At the PET-MAD-S 1.6 (machine-learned potential) level, MoB [I41/amd] (+3% uniaxial strain along [100], other dimensions held) shows an energy relative to the unstrained cell of 12.52 meV/atom and a uniaxial stress, positive in tension of 12.68 GPa.
At the SevenNet-l3i5 (machine-learned potential) level, ordered CdS$_{0.75}$Se$_{0.25}$ [P3m1, No. 156] shows a volume of 27 Å³/atom.
According to GGA-PBEsol, NaNbO$_3$ [Pnma, No. 62] has a density of 4.645 g/cm³, a mean distance to the nearest neighbour of 2.063 Å, a lattice constant a of 5.522 Å, a lattice constant b of 7.773 Å, a lattice constant c of 5.460 Å and a mean distance from the Nb site to its 6 nearest neighbours of 1.979 Å. In experiments on NaNbO3 (perovskite type), the density is 4.556 g/cm³ (X-ray cell volume).
At the PET-OMat-S (machine-learned potential) level, Sr$_2$GaAl$_2$Ge [Pmm2, No. 25] (+1.5% (100) biaxial strain) shows a volume of 27 Å³/atom.
According to GGA-PBEsol, SrAl$_2$TiO$_6$ [P4/mmm, No. 123] (remark: doubtful: it includes the strain energy of another functional's geometry) has an energy of formation of -2.7 eV/atom.
According to rev-vdW-DF2, ZrMoSeSTe2 [P3m1] has a density of states within about 0.2 eV of the Fermi level of 0.523 states/eV per atom.
At the r²SCAN level, BaPbO3 [Imma] (-1% uniaxial strain along [100]) shows a lattice constant a of 5.993 Å, a lattice constant b of 8.564 Å, a lattice constant c of 6.147 Å, a density of 8.265 g/cm³, a mean distance to the nearest neighbour of 2.276 Å and a shortest distance from O to its first shell of neighbours of 2.170 Å. Experiment gives BaPbO3 (Imma) a = 6.007, b = 8.476, c = 6.063 Å (diffraction, on the paper's own axes). Experiment gives unstrained BaPbO3 (perovskite type) a density of 8.352 g/cm³ (X-ray cell volume).
According to vdW-DF-C09, Bi$_2$RuVO$_6$ [P4/mmm, No. 123] has a net moment of 0.1 μB/atom.
At the PBE+D3(BJ) level, ReSSe [P-3m1] shows a bulk modulus of 54 GPa.
At the GGA-PBEsol level, TaCu [Pm-3m] shows an energy of formation of 0.2 eV/atom.
According to LDA, InAl5P6 [Cm] (remark: doubtful) has a mean electron mass of 0.32 m_e.
At the r²SCAN level, TiRuO$_4$ [Cmmm, No. 65] (+3% (100) biaxial strain) shows a density of states within about 0.2 eV of the Fermi level of 0.433 states/eV per atom, a spin polarisation near the Fermi level of -97.11 % and a largest spin moment on one atom of 1.170 μB.
At the non-SCC DFTB (tight binding) level, w-BN (+1.2% (0001) biaxial strain) shows a calculated band gap of 8.5 eV. When unstrained BN (hexagonal (α-BN), P63/mmc) is measured, the band gap is 6.0 eV (approximate).
According to revPBE, TiNb$_3$O$_8$ [Immm, No. 71] (16 GPa) has a density of states within about 0.4 eV of the Fermi level of 0.481 states/eV per atom.
At the GGA-PBE level, RuNi$_2$Cu [P$\bar{6}$m2, No. 187] shows a density of states within about 0.2 eV of the Fermi level of 1.115 states/eV per atom, a mean Fermi velocity of 3.106 10⁵ m/s, a Drude plasma energy (mean over directions) of 5.754 eV, a Drude plasma energy (in the basal plane) of 5.875 eV, a Drude plasma energy (along c) of 5.504 eV and a resistivity times mean free path, ρλ (mean over directions) of 6.752 10⁻¹⁶ Ω m².
According to GGA-PBEsol, ordered Ta$_{0.5}$Nb$_{0.5}$Si [R$\bar{3}$m, No. 166] has an energy of formation of -0.2 eV/atom.